{"formula": "Ca2CdC3N6", "sg": "C2/m, no. 12", "xc": "DFT (r2SCAN)", "Hill shear modulus [GPa]": 19.58, "Young's modulus (Voigt–Reuss–Hill average) [GPa]": 54.42, "maximum phonon frequency at Γ (simulation cell) [1/cm]": 2099, "mixing enthalpy with respect to R-3m CdCN2 and R-3m CaCN2 [meV/atom]": 1.235, "Poisson's ratio (Voigt–Reuss–Hill average)": 0.390, "longitudinal acoustic velocity (polycrystalline average) [km s⁻¹]": 5.939}
{"formula": "NaYSeTe", "sg": "I2_12_12_1, no. 24", "case": "ε_biax = +0.8% in the (001) plane", "xc": "DFT (PBEsol)", "lowest optical-branch frequency at the BZ center (negative for an imaginary mode) [1/cm]": 49.10, "mean clamped-ion dielectric constant": 6.330, "long-wavelength index of refraction (isotropic average)": 2.516}
{"formula": "HfTi2C", "sg": "Cmmm, no. 65", "xc": "WC", "calculated band gap Eg [eV]": 0.00}
{"formula": "trigonal silver dicyanamide", "xc": "LC-ωPBE+SOC", "calculated band gap Eg [eV]": 9.54}
{"formula": "Cs3RbN6Br2", "sg": "P4, no. 75", "case": "in the Cs3RbN6I2 lattice", "xc": "DFT (LDA)", "calculated band gap Eg [eV]": 3.89}
{"formula": "SrCa3Rh", "sg": "Pm-3m", "xc": "DFT (LDA)", "atomic volume [A^3/atom]": 33.2}
{"formula": "SrIn2I4", "sg": "C2/m", "case": "-0.8% biaxial strain in the (010) plane", "xc": "r²SCAN+rVV10", "ΔE vs. the undeformed cell [meV/atom]": 0.344, "half-trace of the in-plane stress tensor (compression negative) [GPa]": -0.166}
{"formula": "Ba3OTe2", "sg": "P-3m1", "xc": "MS0", "electron band mass [m₀]": 0.43}
{"formula": "CsInO2", "sg": "R-3m, no. 166", "xc": "PET-OMAD-S (machine-learned potential)", "atomic volume [A^3/atom]": 16.6}
{"formula": "CdAlSbSe", "sg": "R3m, no. 160", "case": "ε_biax = -2% in the (0001) plane", "xc": "MN15-L", "calculated band gap Eg [eV]": 1.03}
{"formula": "zinc-blende CdTe", "sg": "F-43m", "case": "+3% uniaxial strain along [110]", "xc": "RS-DDH", "calculated band gap Eg [eV]": 1.37, "expt.": "unstrained CdTe (F-43m): band gap = 1.45 eV (298 K)"}
{"formula": "BaSr2CaSeS3", "sg": "Pm, no. 6", "xc": "DFT (PBEsol)", "longitudinal acoustic velocity (polycrystalline average) [km s⁻¹]": 4.827, "S-wave velocity of the polycrystalline material [km s⁻¹]": 2.807, "θD^el [K]": 306.4}
{"formula": "KLi2Bi", "sg": "Pmmn, no. 59", "xc": "TASK", "electron band mass [m₀]": 0.24}
{"formula": "Ti4ZrV3Ge4", "sg": "I-42m", "xc": "DFT (r2SCAN)", "S-wave velocity of the polycrystalline material [km s⁻¹]": 2.864, "θD^el [K]": 381.3}
{"formula": "TaTiRu3Co3", "sg": "P4mm", "xc": "hybrid DFT (HSE06)", "density of states within about 0.2 eV of the Fermi energy [states/eV per atom]": 0.718}
{"formula": "AgCuZnPbTe4", "sg": "I-4, no. 82", "xc": "DFT (PBEsol)", "density of states within about 0.2 eV of the Fermi energy [states/eV per atom]": 0.334, "Hill shear modulus [GPa]": 14.37, "Young's modulus (Voigt–Reuss–Hill average) [GPa]": 39.16, "stiffness matrix element C11 [GPa]": 60.51, "stiffness matrix element C12 [GPa]": 41.41, "stiffness matrix element C13 [GPa]": 41.56}
{"formula": "LaAuSn", "sg": "F-43m, no. 216", "xc": "PET-OMAD-S (machine-learned potential)", "longitudinal acoustic velocity (polycrystalline average) [km s⁻¹]": 3.332, "S-wave velocity of the polycrystalline material [km s⁻¹]": 1.517, "θD^el [K]": 169.0}
{"formula": "BaIn2SnO6", "sg": "R3, no. 146", "xc": "hybrid DFT (HSE06)", "calculated smallest valence-to-conduction band gap at the same k-point [eV]": 2.798}
{"formula": "Rb4CdP2", "sg": "R-3m, no. 166", "xc": "r²SCAN-L", "atomic volume [A^3/atom]": 39.9}
{"formula": "beta-hafnium molybdate", "sg": "C2/c, no. 15", "xc": "HISS", "calculated band gap Eg [eV]": 5.26}
{"formula": "InAl3B2As6", "sg": "P3m1, no. 156", "xc": "DFT (PBEsol)", "stiffness matrix element C44 [GPa]": 32.47, "Poisson's ratio (Voigt–Reuss–Hill average)": 0.284, "empirically predicted hardness HV [GPa]": 5.864, "longitudinal acoustic velocity (polycrystalline average) [km s⁻¹]": 5.335, "S-wave velocity of the polycrystalline material [km s⁻¹]": 2.929, "θD^el [K]": 355.8}
{"formula": "Pb3CdSTe3", "sg": "Amm2", "xc": "hybrid DFT (HSE06)", "calculated smallest valence-to-conduction band gap at the same k-point [eV]": 1.126}
{"formula": "hexagonal zinc sulphide", "case": "under +6.75% shear between [0001] and [11-20]", "xc": "DFT (PBEsol)", "remark": "without LO-TO splitting", "top zone-centre optical mode [1/cm]": 336, "expt.": "unstrained ZnS (F-43m): highest zone-centre phonon = 277 cm⁻¹ (Raman scattering at room temperature)"}
{"formula": "MgAl2O4", "sg": "Cmcm", "xc": "DFT (r2SCAN)", "atomic volume [A^3/atom]": 8.5, "expt.": "MgAl2O4 (Fd-3m): volume = 9.87 Å³/atom (diffraction)"}